DFT-HSE06 run on tetragonal BaO3Ti finished: calculated band gap E_g = 3.1 eV [experiment: band gap 3.3 eV (n-type)]
DFT-PBEsol run on KNbSe2 (P6_3/mmc, No. 194), under biaxial strain of -3% in the (0001) plane finished: cell volume per atom = 21 Å3/atom [experiment: unstrained KNbSe2 (P63/mmc): volume 22.34 Å³/atom (diffraction)]
PET-OMat-S (machine-learned potential) run on CNdRh3 (Pm-3m, No. 221), under biaxial strain of -1.5% in the (001) plane finished: ΔE vs. the undeformed cell = 4.883 meV per atom, mean in-plane stress (negative in compression) = -3.520 GPa
DFT-PBE run on AgI3KNa (Pmm2, No. 25) finished: m_e* = 0.30 m_e
DFT-PBE run on A15 AuV3 (Pm-3n, No. 223) finished: near-Fermi-level density of states (DOS, window half-width ≈ 0.2 eV) = 1.756 states/eV per atom
DFT-PBE run on Ga2PSb (P-4m2, No. 115) finished: ρ_calc = 4.822 g/cm^3, ⟨d_NN⟩ = 2.496 Å
DFT-PBE run on Ca2O6SSe (Pmn2_1, No. 31), under biaxial strain of +3.6% in the (001) plane finished: longest Se bond length in the first coordination shell = 1.731 Å, ε_⊥ (normal to the (001) plane) = -4.075 %
HSE03 run on La2ZnTiO6 (R-3) finished: calculated band gap E_g = 4.5 eV [experiment: La2ZnTiO6 (P21/c): band gap 3.9 eV (powder, diffuse reflectance)]